Calculated properties

- AlInTaHf [P4mm]: GGA-PBEsol Voigt-Reuss-Hill Poisson ratio ν$_{VRH}$ 0.288, polycrystalline longitudinal elastic wave velocity v$_l$ 4.413 km/s, aggregate shear-wave velocity V$_S$ 2.407 km/s, θ$_D$^el 302.1 K
- Ni$_2$Ti [Fd$\bar{3}$m]: HISS+SOC Voigt-Reuss-Hill Poisson ratio ν$_{VRH}$ 0.339, polycrystalline longitudinal elastic wave velocity v$_l$ 6.455 km/s, aggregate shear-wave velocity V$_S$ 3.187 km/s, θ$_D$^el 464.6 K
- Ni$_2$Co$_2$Mn [C2/m]: GGA-PBEsol Voigt-Reuss-Hill Poisson ratio ν$_{VRH}$ 0.198, polycrystalline longitudinal elastic wave velocity v$_l$ 5.404 km/s, aggregate shear-wave velocity V$_S$ 3.317 km/s, θ$_D$^el 497.8 K
- Fe2CoPd [Cmmm]: GGA-PBEsol Voigt-Reuss-Hill Poisson ratio ν$_{VRH}$ 0.323, polycrystalline longitudinal elastic wave velocity v$_l$ 5.747 km/s, aggregate shear-wave velocity V$_S$ 2.936 km/s, θ$_D$^el 426.7 K
- KRhO2 [Fd-3m]: GGA-PBEsol Voigt-Reuss-Hill Poisson ratio ν$_{VRH}$ 0.257, polycrystalline longitudinal elastic wave velocity v$_l$ 6.596 km/s, aggregate shear-wave velocity V$_S$ 3.772 km/s, θ$_D$^el 543.0 K
- Nb6RuAu [Pm-3]: GGA-PBEsol Voigt-Reuss-Hill Poisson ratio ν$_{VRH}$ 0.322, polycrystalline longitudinal elastic wave velocity v$_l$ 5.616 km/s, aggregate shear-wave velocity V$_S$ 2.879 km/s, θ$_D$^el 373.6 K
- Mo$_6$SiAs [Pm$\bar{3}$]: GGA-PBEsol Voigt-Reuss-Hill Poisson ratio ν$_{VRH}$ 0.297, polycrystalline longitudinal elastic wave velocity v$_l$ 6.639 km/s, aggregate shear-wave velocity V$_S$ 3.568 km/s, θ$_D$^el 485.7 K
- VPtGa [F-43m]: GGA-PBEsol Voigt-Reuss-Hill Poisson ratio ν$_{VRH}$ 0.349, polycrystalline longitudinal elastic wave velocity v$_l$ 4.898 km/s, aggregate shear-wave velocity V$_S$ 2.360 km/s, θ$_D$^el 310.7 K
- AlZr$_4$N$_3$ [Pm$\bar{3}$m]: GGA-PBEsol Voigt-Reuss-Hill Poisson ratio ν$_{VRH}$ 0.262, polycrystalline longitudinal elastic wave velocity v$_l$ 7.074 km/s, aggregate shear-wave velocity V$_S$ 4.016 km/s, θ$_D$^el 554.5 K
- CuAgAu$_2$ [Immm]: GGA-PBEsol Voigt-Reuss-Hill Poisson ratio ν$_{VRH}$ 0.410, polycrystalline longitudinal elastic wave velocity v$_l$ 3.632 km/s, aggregate shear-wave velocity V$_S$ 1.421 km/s, θ$_D$^el 192.1 K
- NiZr$_2$P [Amm2]: GGA-PBEsol Voigt-Reuss-Hill Poisson ratio ν$_{VRH}$ 0.278, polycrystalline longitudinal elastic wave velocity v$_l$ 6.343 km/s, aggregate shear-wave velocity V$_S$ 3.518 km/s, θ$_D$^el 460.6 K
- magnesium silver antimonide [F$\bar{4}$3m]: GGA-PBEsol Voigt-Reuss-Hill Poisson ratio ν$_{VRH}$ 0.368, polycrystalline longitudinal elastic wave velocity v$_l$ 3.877 km/s, aggregate shear-wave velocity V$_S$ 1.774 km/s, θ$_D$^el 210.6 K [observed: MgAgSb (I-4c2): transverse speed of sound = 1.715 km/s; MgAgSb (phase not stated): longitudinal speed of sound = 3.708 km/s (polycrystal)]
- GaAgZr [Amm2]: GGA-PBEsol Voigt-Reuss-Hill Poisson ratio ν$_{VRH}$ 0.289, polycrystalline longitudinal elastic wave velocity v$_l$ 4.953 km/s, aggregate shear-wave velocity V$_S$ 2.696 km/s, θ$_D$^el 343.2 K
- Sb$_2$Te$_2$SeS [P$\bar{1}$]: r2SCAN meta-GGA Voigt-Reuss-Hill Poisson ratio ν$_{VRH}$ 0.287, polycrystalline longitudinal elastic wave velocity v$_l$ 1.854 km/s, aggregate shear-wave velocity V$_S$ 1.013 km/s, θ$_D$^el 105.7 K
- IrGe [P2$_1$3]: HSE06 hybrid DFT Voigt-Reuss-Hill Poisson ratio ν$_{VRH}$ 0.378, polycrystalline longitudinal elastic wave velocity v$_l$ 4.589 km/s, aggregate shear-wave velocity V$_S$ 2.030 km/s, θ$_D$^el 280.8 K [observed: IrGe (orthorhombic MnP-type, Pnma): Debye temperature = 158 K (ceramic, calorimetric, low-temperature specific heat fit below 6 K)]
- ZrSc$_3$ [Pmm2]: GGA-PBEsol Voigt-Reuss-Hill Poisson ratio ν$_{VRH}$ 0.269, polycrystalline longitudinal elastic wave velocity v$_l$ 5.358 km/s, aggregate shear-wave velocity V$_S$ 3.010 km/s, θ$_D$^el 350.1 K
- Ru$_3$NbB [Pm$\bar{3}$m]: HSE06 hybrid DFT Voigt-Reuss-Hill Poisson ratio ν$_{VRH}$ 0.233, polycrystalline longitudinal elastic wave velocity v$_l$ 7.363 km/s, aggregate shear-wave velocity V$_S$ 4.344 km/s, θ$_D$^el 609.0 K
- CdY$_2$La [Pmm2]: GGA-PBEsol Voigt-Reuss-Hill Poisson ratio ν$_{VRH}$ 0.274, polycrystalline longitudinal elastic wave velocity v$_l$ 3.450 km/s, aggregate shear-wave velocity V$_S$ 1.926 km/s, θ$_D$^el 208.2 K
- ZrRu3B [Pm-3m]: HSE06 hybrid DFT Voigt-Reuss-Hill Poisson ratio ν$_{VRH}$ 0.234, polycrystalline longitudinal elastic wave velocity v$_l$ 7.072 km/s, aggregate shear-wave velocity V$_S$ 4.166 km/s, θ$_D$^el 575.8 K
- SnCdNaK [F$\bar{4}$3m]: GGA-PBEsol Voigt-Reuss-Hill Poisson ratio ν$_{VRH}$ 0.264
- In$_2$AlAg [Amm2]: GGA-PBEsol Voigt-Reuss-Hill Poisson ratio ν$_{VRH}$ 0.386, polycrystalline longitudinal elastic wave velocity v$_l$ 3.324 km/s, aggregate shear-wave velocity V$_S$ 1.430 km/s, θ$_D$^el 173.3 K
- rock-salt calcium monoselenide [Fm$\bar{3}$m]: DFT-LDA Voigt-Reuss-Hill Poisson ratio ν$_{VRH}$ 0.231, polycrystalline longitudinal elastic wave velocity v$_l$ 5.149 km/s, aggregate shear-wave velocity V$_S$ 3.047 km/s, θ$_D$^el 346.4 K
- Ti6AgIn [Pm-3]: HSE06 hybrid DFT Voigt-Reuss-Hill Poisson ratio ν$_{VRH}$ 0.243, polycrystalline longitudinal elastic wave velocity v$_l$ 6.119 km/s, aggregate shear-wave velocity V$_S$ 3.565 km/s, θ$_D$^el 455.3 K
- Ir$_7$V [Fm$\bar{3}$m]: HSE06 hybrid DFT Voigt-Reuss-Hill Poisson ratio ν$_{VRH}$ 0.216, polycrystalline longitudinal elastic wave velocity v$_l$ 5.937 km/s, aggregate shear-wave velocity V$_S$ 3.572 km/s, θ$_D$^el 490.3 K
- HgMgLiSb [F$\bar{4}$3m]: WC Voigt-Reuss-Hill Poisson ratio ν$_{VRH}$ 0.289, polycrystalline longitudinal elastic wave velocity v$_l$ 3.362 km/s, aggregate shear-wave velocity V$_S$ 1.831 km/s, θ$_D$^el 220.9 K
- titanium(IV) telluride [Fd$\bar{3}$m]: r2SCAN meta-GGA Voigt-Reuss-Hill Poisson ratio ν$_{VRH}$ 0.276, polycrystalline longitudinal elastic wave velocity v$_l$ 3.195 km/s, aggregate shear-wave velocity V$_S$ 1.778 km/s, θ$_D$^el 193.0 K
- AlNaCs$_2$Br$_6$ [Fm$\bar{3}$m]: PET-MAD-S 1.6 (machine-learned potential) Voigt-Reuss-Hill Poisson ratio ν$_{VRH}$ 0.247, polycrystalline longitudinal elastic wave velocity v$_l$ 2.912 km/s, aggregate shear-wave velocity V$_S$ 1.687 km/s, θ$_D$^el 174.9 K
- NiMn$_2$Si [P4/mmm]: GGA-PBEsol Voigt-Reuss-Hill Poisson ratio ν$_{VRH}$ 0.298
- hcp calcium metal: GGA-PBEsol (remark: doubtful) Voigt-Reuss-Hill Poisson ratio ν$_{VRH}$ 0.286 [observed: Ca (fcc, Fm-3m): Poisson's ratio = 0.31 (polycrystal)]
- RuMoCr$_2$ [R$\bar{3}$m]: MACE-MPA-0 (machine-learned potential) Voigt-Reuss-Hill Poisson ratio ν$_{VRH}$ 0.347, polycrystalline longitudinal elastic wave velocity v$_l$ 6.055 km/s, aggregate shear-wave velocity V$_S$ 2.930 km/s, θ$_D$^el 413.7 K
- double perovskite YBa$_2$SbO$_6$: GGA-PBEsol Voigt-Reuss-Hill Poisson ratio ν$_{VRH}$ 0.256, polycrystalline longitudinal elastic wave velocity v$_l$ 6.245 km/s, aggregate shear-wave velocity V$_S$ 3.576 km/s, θ$_D$^el 481.6 K
- Ba2MgSbO6 [Fm-3m]: vdW-DF2 Voigt-Reuss-Hill Poisson ratio ν$_{VRH}$ 0.269, polycrystalline longitudinal elastic wave velocity v$_l$ 5.574 km/s, aggregate shear-wave velocity V$_S$ 3.132 km/s, θ$_D$^el 422.8 K